Calculations on Hg4Zn3Se2Te5 (#160) with Stillinger-Weber (force field) (remark: without LO-TO splitting) yield a highest-frequency Γ mode without LO–TO splitting of 291 cm^-1.
Calculations on YPd2Ag4 (#139) with PBEsol yield a C33 of 210.3 GPa, a C44 of 29.95 GPa, an isotropic Poisson ratio (VRH) of 0.370, a longitudinal sound speed in the polycrystalline material of 4.191 km s⁻¹, a transverse sound velocity vt of the polycrystalline aggregate of 1.902 km s⁻¹ and a Debye temperature from elastic constants of 244.7 K.
With PBEsol, we obtain for ZrGaAl2 (#139) (at 5 GPa) a lowest ω_opt(Γ) (< 0 if imaginary) of 84.25 cm^-1.
Calculations on LaCuAl3 (I4mm) with HISS yield a cell volume per atom of 19.6 Å^3/atom.
Calculations on strontium sulphate (SrSO4) (#141) (on the lattice of CaSO4) with r2SCAN yield a mean nearest-neighbour distance of 1.618 Å and a mean distance d_avg of the 8 nearest atoms from the Sr site of 2.442 Å.
Calculations on zinc orthosilicate-III (+1% biaxial strain in the (010) plane) with r2SCAN yield an E_strain of 0.992 meV per atom and an average in-plane stress (σxx + σyy)/2 (tensile > 0) of 1.281 GPa.
With PBEsol, we obtain for CsBrF2 (#166) (remark: without LO-TO splitting) a highest-frequency Γ mode without LO–TO splitting of 449 cm^-1.
Measurements on LaVO4 (P21/c) find a volume of 13.90 Å³/atom (293 K, diffraction). Calculations on tetragonal LaVO4 (I41/amd) with PBEsol yield a cell volume per atom of 14.9 Å^3/atom.